- manganese telluride (I-4m2, no. 119), external pressure of 6 GPa: PBEsol volume 26.0 Å³ per atom; vs observed: MnTe (P63/mmc) at ambient pressure: volume = 25.20 Å³/atom (diffraction)
- Al1 Ga2 N3 (P3m1, no. 156), biaxially strained by -1.6% in the (10-10) plane: HSE06@PBE calculated minimum direct band gap 3.812 eV; vs observed: Al1 Ga2 N3 (alloy, P63mc): band gap = 4.09 eV (film, photoluminescence peak)
- Ba1 Se6 Sn2 Sr1 (Imm2, no. 44): PBEsol lowest ω_opt(Γ) (< 0 if imaginary) -60.95 1/cm
- As1 Li6 O8 Sb1 (P2, no. 3): PBEsol lattice parameter a 5.006 Å, unit cell dimension b 5.949 Å, length of lattice vector c 5.082 Å, crystal density 4.255 g cm⁻³, nearest-neighbor distance averaged over all atoms 1.938 Å, conventional unit-cell parameter β 109.2 degrees
- Ga4 Hg4 S1 Se7 (P3m1, no. 156): PBE+D3(BJ) formation energy per atom -0.16 eV atom⁻¹
- Co1 Fe1 Ni1 Pt1 (Pmmm, no. 47), external pressure of 1.5 GPa: PBE volume 12.3 Å³ per atom
- lithium bismuthate (R-3, no. 148): mBJ (remark: doubtful) hole effective mass (harmonic mean over directions) 3.032 m0
- Cd2 Mn2 N1 (Cmmm, no. 65): SCAN N(E) within ~0.4 eV of EF 0.506 states/eV per atom, maximum spin magnetic moment on a single atom 3.693 μ_B